Computed values

At the PET-MAD-S 1.6 (machine-learned potential) level, 2H-CuO2Sc shows a bulk modulus K of 146 GPa.

According to MACE-MPA-0 (machine-learned potential), ordered Ga0.5Al0.5P0.25Sb0.75 [P-4m2] has a bulk modulus K of 58 GPa.

According to MACE-MPA-0 (machine-learned potential), the cadmium niobium oxide Cd2Nb2O7 [Fd-3m] has a bulk modulus K of 152 GPa.

When GeO4Zr (I41/a) is measured, the bulk modulus is 238 GPa (high-pressure angle-dispersive powder X-ray diffraction). According to SevenNet-0 (machine-learned potential), GeO4Zr [I-4m2] has a bulk modulus K of 163 GPa.